Rh2CuPb (No. 225) | LDA+SOC | average volume per atom: 14.7 A^3/atom
RbLi2InBr5Cl (No. 1) | WC | average volume per atom: 30.5 A^3/atom
Ag3InGa2O6 (C2/m) | OFR2 | average volume per atom: 12.8 A^3/atom
L12 Ag3In, under uniaxial strain of -0.5% in the [111] direction | BEEF-vdW (remark: doubtful: the k-mesh, or the interpolation on it, may be too coarse) | average volume per atom: 19.8 A^3/atom [experiment: unstrained Ag3In (Pm-3m): volume 17.79 Å³/atom (diffraction)]
Hf2PTe2 (No. 12) | r2SCAN+D3(BJ) | average volume per atom: 24.6 A^3/atom
MnRhBi (F-43m) | r2SCAN+rVV10 | average volume per atom: 20.1 A^3/atom
HfPtGe (No. 186) | DFT (r2SCAN) | average volume per atom: 17.7 A^3/atom
Sr2AuO2I (No. 166) | DFT (PBEsol) | average volume per atom: 24.1 A^3/atom